Pd₂Si (palladium silicide) in I4/mmm; PBE; elastic constant C13: 139.2 GPa; elastic constant C33: 184.5 GPa; elastic constant C44: 45.02 GPa; Poisson's ratio (Hill average): 0.382; longitudinal speed of sound in a polycrystal: 5.011 km/s; transverse speed of sound in a polycrystal: 2.186 km/s
Ti-W compound Ti₂W₃ in Fmmm, under biaxial strain of -0.75% in the (010) plane; PBE; volume: 16.0 Å³/atom
Bi3SbTe6, sheet, -1.2% uniaxial strain along a shortest lattice vector; PBE; energy relative to the unstrained cell: 0.869 meV/atom; uniaxial stress, positive in tension: -0.642 N/m
HfMoO5 in Pmn21, at 6 GPa; PBE (remark: doubtful); hole mass (harmonic mean over directions): 3.295 m_e
Ti-Co-Cu compound Ti₂CoCu in Pm; PBE (remark: without LO-TO splitting); top optical phonon: 289 cm-1
Cr₂NCl in P3m1; PET-OMat-S (machine-learned potential); shear modulus (Hill average): 31.94 GPa; Young's modulus (Hill average): 81.74 GPa; elastic constant C11: 163.9 GPa; elastic constant C12: 106.9 GPa; elastic constant C13: 10.43 GPa; elastic constant C33: 70.51 GPa
TiMoTe₄ (titanium molybdenum telluride) in P-6m2, under biaxial strain of +3% in the (0001) plane; rev-vdW-DF2 (remark: doubtful); energy relative to the unstrained cell: 17.05 meV/atom
Mn-Fe-Co compound Mn₂Fe₂Co in Cm, under biaxial strain of +3.6% in the (001) plane; SevenNet-l3i5 (machine-learned potential); energy relative to the unstrained cell: 8.363 meV/atom; mean in-plane stress, positive in tension: 1.730 GPa
Zr6CN3 in R3; LDA (VWN); density of states within about 0.2 eV of the Fermi level: 0.622 states/eV per atom
RuCo₂Si₆ (ruthenium cobalt silicide) in P-3m1, under biaxial strain of +2% in the (11-20) plane; PBEsol; lattice constant a: 3.811 Å; lattice constant c: 9.839 Å; density: 5.313 g/cm³; mean distance to the nearest neighbour: 2.302 Å; shortest distance from Ru to its first shell of neighbours: 2.438 Å; longest distance from Ru to its first shell of neighbours: 2.553 Å
GeSc₂SeTe₃ in Imm2; PET-OMAD-S (machine-learned potential) (remark: without LO-TO splitting); top optical phonon: 232 cm-1
Pb2HfSnO6 in I4mm, at 2 GPa; LDA; theoretical band gap: 2.34 eV
Au-Cu-Sn compound AuCu₅Sn₆ in C2/m; PBE; theoretical band gap: 0.00 eV
BaPd₂PAs in P4mm; PBEsol; energy of formation: -0.80 eV/atom
HgO (mercury oxide) in P3₂21; LDA; volume: 15.4 Å³/atom; vs experiment: HgO (Imm2): volume = 16.13 Å³/atom (diffraction)
ScNbO4 in P-4m2; B3LYP; theoretical smallest direct gap: 3.708 eV; vs experiment: ScNbO4 (P2/c): optical gap = 4.8 eV (from a fit with excitons, not a Tauc plot, at room temperature, by diffuse reflectance, on a powder)
SnSi₂Ge₃ in I-4m2, +3% (001) biaxial strain, out-of-plane dimension fixed; HSE06; theoretical band gap: 0.63 eV
InB₂AlN₄ in P-4m2; PBE (remark: doubtful); hole mass (harmonic mean over directions): 0.657 m_e
Li₃Ta₂NbO₉ (lithium tantalum niobium oxide) in P-3m1; PBE; density: 5.498 g/cm³; mean distance to the nearest neighbour: 2.055 Å; lattice constant a: 5.572 Å; lattice constant c: 6.962 Å; mean distance from the Li site to its 12 nearest neighbours: 2.781 Å
ZrTa₂C₃ (zirconium tantalum carbide) in P-3m1, uniaxial strain ∥ [0001]: +0.8%; r2SCAN; volume: 11.7 Å³/atom
fcc Fe in Fm-3m; MEAM (force field) (remark: not the ground state); elastic Debye temperature: 345.0 K; vs experiment: Fe (Im-3m): Debye temperature = 470 K (compiled low-temperature limit)
thortveitite (Sc₂Si₂O₇) in C2/m, -3% (001) biaxial strain, out-of-plane dimension fixed; PBEsol; mean distance to the nearest neighbour: 1.692 Å; shortest distance from Sc to its first shell of neighbours: 2.023 Å; longest distance from Sc to its first shell of neighbours: 2.119 Å
Sc₂Ge₂S₅, nanosheet; vdW-DF; ionization energy: 6.20 eV
SrCaSnZrO₆ in F-43m; r2SCAN; volume: 13.7 Å³/atom